DFT results

Within r2SCAN+rVV10, chalcopyrite LiInSe2 in I-42d is found to have a volume of 25.8 Å^3/atom.
Within r²SCAN, Ca4Sb2O9 in P-3c1 is found to have a volume of 13.6 Å^3/atom.
Mn4N3 in I4/mmm was studied in r²SCAN, where its volume equals 10.1 Å^3/atom.
Ga2SnO4 in Ama2 was studied in r²SCAN, where its volume equals 14.9 Å^3/atom.
CaTb2Se4 in P2/m was studied in r2SCAN+rVV10, where its volume equals 28.1 Å^3/atom.
Within r²SCAN, Sc3InS in Pnma is found to have a volume of 21.3 Å^3/atom.
Within r²SCAN, Rb3K(TeO3)2 in P-3m1 is found to have a volume of 22.4 Å^3/atom.
Ag8Mg15Al8SnTe32 in I-4 was studied in r²SCAN, where its volume equals 32.6 Å^3/atom.
Within r2SCANh, Rb16Li8GaAl7H48 in C2/m is found to have a volume of 14.5 Å^3/atom.
Within r2SCAN+rVV10, AuInSe2 in Ibam is found to have a volume of 26.4 Å^3/atom.
CsCuF4 in I4/mcm was studied in r2SCAN+U, where its volume equals 19.6 Å^3/atom.
Experimentally, Ba2BiInSe5 (Cmc21) has a volume of 30.29 Å³/atom (293 K, diffraction). Ba2BiInSe5 in Cmc2_1 was studied in r2SCAN+rVV10, where its volume equals 30.4 Å^3/atom.
Within r²SCAN, ErPt2Si2 in P4/nmm is found to have a volume of 16.9 Å^3/atom.
Zn2InSb5 in Cm was studied in r2SCAN+rVV10, where its volume equals 26.5 Å^3/atom.
Experimentally, CoP3 (Im-3) has a volume of 14.33 Å³/atom (diffraction). Within r2SCAN+rVV10, skutterudite CoP3 is found to have a volume of 14.1 Å^3/atom.
La7ScTi8Sb8O48 in P312 was studied in r²SCAN, where its volume equals 13.2 Å^3/atom.
Pb7MgTi8O24 in Pm-3m was studied in HSE06, where its volume equals 11.9 Å^3/atom.
Within r²SCAN, Co4Ir3 in Immm is found to have a volume of 12.5 Å^3/atom.
Within r²SCAN, Hf2Fe3Co in P6_3/mmc is found to have a volume of 14.4 Å^3/atom.
Within r2SCAN+U, Ti2SnO6 in C2/m is found to have a volume of 10.2 Å^3/atom.
Experimentally, CoSi2 (Fm-3m) has a volume of 12.87 Å³/atom (diffraction). Within r2SCAN+rVV10, fluorite-type CoSi2 in Fm-3m is found to have a volume of 12.5 Å^3/atom.
Within r²SCAN, SrInN in P4/nmm is found to have a volume of 20.9 Å^3/atom.
Within r2SCAN+rVV10, Hg24Zn7TaSe32 in I-42m is found to have a volume of 27.4 Å^3/atom.
Er4Pd3Cu in Im-3m was studied in r²SCAN, where its volume equals 20.4 Å^3/atom.
Within r²SCAN, ThCu6Si2 in P4/mmm is found to have a volume of 14.3 Å^3/atom.
In the lab, BaAgBi (P63/mmc) shows a volume of 32.17 Å³/atom (293 K, diffraction). BaAgBi in P6_3/mmc was studied in r2SCAN+rVV10, where its volume equals 32.7 Å^3/atom.
K2MgGeTe4 in I-42m was studied in r2SCAN+rVV10, where its volume equals 32.6 Å^3/atom.
Within r2SCAN+U, GeMoO4 in I4_1md is found to have a volume of 10.4 Å^3/atom.
Within r2SCAN+U, Rb16NiFe15F48 in Fmmm is found to have a volume of 14.5 Å^3/atom.
MgCdSeS in P3m1 was studied in HSE06, where its volume equals 25.8 Å^3/atom.
Within r²SCAN, Lu2ZrO5 in Cmcm is found to have a volume of 15.1 Å^3/atom.
DyRu2B in Pnma was studied in r²SCAN, where its volume equals 14.8 Å^3/atom.